Task: estimate the DFT-LDA result for EuZn2P2 [P-3m1].
Answer: net magnetic moment μ 1.40 μB per atom
In experiments on EuZn2P2 (P-3m1), the saturation moment per atom is 1.36 μB (trigonal CaAl2Si2-type, single crystal, 2 K, SQUID magnetisation isotherm).